First-principles data

| Formula | Space group | Case | lab value | Theory | Remark | Result |
|---|---|---|---|---|---|---|
| In$_2$SbScSe$_2$Te$_4$ | - | two-dimensional crystal | - | DFT (PBEsol) | - | calculated minimum direct band gap 0.359 eV |
| SeTeV | - | two-dimensional crystal, +2% uniaxial strain along a shortest lattice vector | - | DFT (PBEsol) | - | highest spin magnetic moment among all atomic sites 1.015 μB |
| CoAu2InSn | P3m1 | - | - | DFT (PBE) | - | ρ 10.88 g/cm3; mean nearest-neighbour (NN) spacing 2.753 Å; unit-cell parameter a 4.501 Å; lattice parameter c 5.972 Å; mean distance between the tin site and the 11 closest atoms 3.092 Å |
| Ga2Al2PAs3 | Cm | -2% uniaxial strain along [100] | - | r2SCAN meta-GGA | - | electron effective mass 0.12 m₀ |
| 3R-InSe | - | - | band gap = 1.26 eV (300 K, Photoluminescence) | GW (G0W0 from PBE) | - | calculated bandgap 0.89 eV |
| AsGaInP | Cm | -2% biaxial strain in the (010) plane | - | DFT (PBEsol) | - | unit-cell parameter a 13.29 Å; b 4.134 Å; lattice parameter c 6.919 Å; ρ 5.152 g/cm3; mean nearest-neighbour (NN) spacing 2.413 Å; min. Ga–1NN distance 2.329 Å |
| strontium lead tin selenide SrPbSn$_2$Se$_6$ | P4/mmm | - | - | DFT (PBE) | doubtful: it includes the strain energy of another functional's geometry | heat of formation -0.32 eV/atom |
| tungsten molybdenum nitride WMoN$_2$ | Cm | - | - | DFT (PBE) | - | heat of formation -0.32 eV/atom |
| NaFeF3 | Cmcm | spins ferromagnetic | NaFeF3 (Pnma): ordered moment = 4.246 μB (for Fe, 2 K, neutron powder diffraction) | r2SCAN meta-GGA | - | highest spin magnetic moment among all atomic sites 3.479 μB |
| Sc3AlO6 | Cm | on the lattice of Ga3AlO6 | - | DFT (PBE) | - | calculated minimum direct band gap 2.305 eV |
| intermetallic MnCoNi$_6$ | P4/mmm | +1.6% biaxial strain in the (001) plane, other dimensions held | - | DFT (PBEsol) | - | mean nearest-neighbour (NN) spacing 2.471 Å; min. Ni–1NN distance 2.460 Å; maximum first-shell Ni–neighbour separation r$_{max}$ 2.521 Å |
| α-BeO | - | - | bulk modulus = 240 GPa | SevenNet-0 (machine-learned potential) | - | bulk modulus B$_0$ 208 GPa |